Computed values

tetragonal hafnium nitride Hf2N [P42/mnm], +0.75% (001) biaxial strain / PET-MAD-S 1.6 (machine-learned potential) / cell volume per atom: 15 Å³/atom
trigonal ordered Mg0.5Cd0.5S [P3m1], uniaxially strained by +4.5% along [11-20] / DFT (r2SCAN) / computed direct band gap: 2.293 eV
LiAgO [F-43m] / DFT (LDA) (remark: doubtful: it includes the strain energy of another functional's geometry) / energy relative to the R3m phase: 156.1 meV atom⁻¹
orthorhombic HfGeO4 [Cmmm], +3% (001) biaxial strain / DFT-PBE / energy relative to the unstrained structure: 21.85 meV atom⁻¹ / avg. in-plane stress (+ = tension): 9.706 GPa
trigonal ordered Cd0.25Zn0.75O [P3m1] / PET-OMAD-S (machine-learned potential) / cell volume per atom: 13 Å³/atom
K3NaS2O8 [P-3m1] / DFT (r2SCAN) / a-axis lattice constant: 5.662 angstrom / cell length c: 7.289 angstrom / density ρ: 2.728 g cm⁻³ / average nearest-neighbor distance ⟨dNN⟩: 1.804 angstrom; vs measured: a = 5.68, c = 7.309 Å (glaserite), density = 2.7 g/cm³ (glaserite (aphthitalite))
trigonal ZrMoCN [P-3m1], -3% (0001) biaxial strain / PET-MAD-S 1.6 (machine-learned potential) / cell volume per atom: 11 Å³/atom
monoclinic Co2Ag3Cu intermetallic [P2/m] / EAM (force field) / incompressibility: 134 GPa
NaFeO2 [C2/m], -0.5% biaxial strain in the (100) plane / DFT-PBE / magnetization M: 0.0 μB/atom; vs measured: unstrained NaFeO2 (R-3m): saturation moment per atom = 1.25 μB (in a saturating field, pulsed-field magnetization to 25 T)
trigonal ordered Cd0.5Zn0.5Te [P3m1], -1% (0001) biaxial strain / bond-order (force field) / cell volume per atom: 30 Å³/atom
Ga3BP4 [R3m] / SCAN / computed energy band gap: 1.0 eV
Y2MoN2O2 [P-6m2], at 2.5 GPa / DFT-PBE / magnetization M: 0.1 μB/atom
tetragonal cadmium fluoride CdF2 [P42/mnm], +1.2% (001) biaxial strain / DFT-PBE / computed direct band gap: 2.884 eV; vs measured: unstrained CdF2 (Fm-3m): smallest direct gap = 8.7 eV
SnHfS2Se2, sheet, constrained to the SnGeS2Se2 lattice / RPBE (remark: doubtful) / E_vac − EF: 5.3 eV
monoclinic MgZnAs2O7 [C2] / mBJ / reciprocal of the direction-averaged inverse hole effective mass: 4.195 m₀
trigonal copper scandium gallium oxide Cu2ScGaO4 [P-3m1] / MACE-MPA-0 (machine-learned potential) / cell volume per atom: 12 Å³/atom